First-principles data

## Br4 Li1 V1 (P2/m), parallel spins
DFT (LDA) results
largest atomic spin magnetic moment: 1.742 μB

## Ba1 Fe1 La1 O6 Ti1 (I-4)
DFT-HSE06 results
remark: not the ground state
largest atomic spin magnetic moment: 4.198 μB
median energy of optical transitions: 8.930 eV

## Ba2 La1 O6 Ru1 (R-3), uniaxial ε_[0001] = +3%, ε⊥ = 0
MGGAC results
largest atomic spin magnetic moment: 2.250 μB
expt.: unstrained Ba2 La1 O6 Ru1 (P-1): ordered moment 1.96 μB (powder, for Ru, neutron diffraction)

## Fe2TeO6 (P42/mnm)
HSEsol results
largest atomic spin magnetic moment: 4.263 μB
expt.: ordered moment 4.19 μB (for Fe, 4.2 K)

## O (P41212)
rVV10+SOC results
largest atomic spin magnetic moment: 0.810 μB
magnitude of the largest atomic orbital magnetic moment: 0.001 μB
total energy with respect to the C2/m structure: 4.93 meV atom⁻¹

## Cd3 Mg4 Mn1 S4 Te4 (Cm), uniaxial ε_[010] = +4.5%, ε⊥ = 0
AM05 results
largest atomic spin magnetic moment: 4.481 μB

## SrCuTeO6 (P312)
DFT-HSE06 results
largest atomic spin magnetic moment: 0.688 μB

## EuFCl (P4/nmm), +2% uniaxial strain along [001]
DFT-PBEsol results
largest atomic spin magnetic moment: 6.672 μB
E_strain: 1.086 meV atom⁻¹
stress along the uniaxial loading direction (positive for tension): 1.003 GPa

## Al3 Pu1 (Pm-3m), +3% equibiaxial strain in (001)
rVV10 results
remark: doubtful: the result may have an error that comes from the set-up or the analysis
largest atomic spin magnetic moment: 4.905 μB

## Co1 Cs1 O4 Rb2 (I-4m2)
vdW-DF2 results
largest atomic spin magnetic moment: 1.900 μB

## Mn2 Ni1 O8 (P-3), parallel spins
PBEsol+SOC results
largest atomic spin magnetic moment: 1.213 μB
magnitude of the largest atomic orbital magnetic moment: 0.117 μB

## Bi1 F5 Ni1 (C2/c), moments alternating up-down-up-down
DFT-r2SCAN results
largest atomic spin magnetic moment: 1.748 μB
relative energy E_rel (ferromagnetic start = 0): -18.81 meV per Ni atom

## Ba1 Co1 O8 S1 Se1 (Cm), collinear up-up-down state
DFT-r2SCAN results
largest atomic spin magnetic moment: 2.703 μB

## Br2 Cr2 O1 Te1 (Pmmn), pressure: 1 GPa
HSE12 results
largest atomic spin magnetic moment: 3.315 μB

## Mo3 Se8 V1 (P-6m2)
r²SCAN+D3(BJ) results
largest atomic spin magnetic moment: 1.104 μB

## F5 Ga1 Ni1 (Immm)
PBEsol+SOC results
largest atomic spin magnetic moment: 1.710 μB
magnitude of the largest atomic orbital magnetic moment: 0.226 μB

## F2 Fe1 S6 (P-1), opposite spins on successive (010) layers
rev-vdW-DF2 results
largest atomic spin magnetic moment: 3.501 μB
ΔE relative to the FM-initialized calculation: -0.96 meV per Fe atom

## VPt2Al4 (R-3m), +3% uniaxial strain along [1-100]
DFT-PBEsol results
remark: not the ground state; doubtful: the result may have an error that comes from the set-up or the analysis
largest atomic spin magnetic moment: 1.991 μB

## O8 Ti3 V1 (Immm), -0.75% equibiaxial strain in (100)
DFT-HSE06 results
largest atomic spin magnetic moment: 0.984 μB

## TiNb3SSe7 (Pm)
HSE12s results
largest atomic spin magnetic moment: 0.735 μB

## Mn1 O4 Se1 (Cmcm), -1.5% equibiaxial strain in (001)
revTPSS results
largest atomic spin magnetic moment: 4.464 μB
expt.: unstrained Mn1 O4 Se1 (α, NiSO4 type, Cmcm): ordered moment 4.76 μB (for Mn, 5 K, neutron diffraction)

## Al2 Co1 O8 Se1 (Cmmm)
DFT-HSE06 results
largest atomic spin magnetic moment: 0.854 μB

## F4 V1 (P21/c), in the ferromagnetic phase
HSE06+D3(BJ) results
largest atomic spin magnetic moment: 1.003 μB

## Cl6 Cr1 Rb1 V1 (P-31c), +1% equibiaxial strain in (0001)
DFT-PBEsol results
largest atomic spin magnetic moment: 2.936 μB
E_strain: 0.898 meV atom⁻¹
direction-averaged in-plane stress σip (positive for tension): 0.543 GPa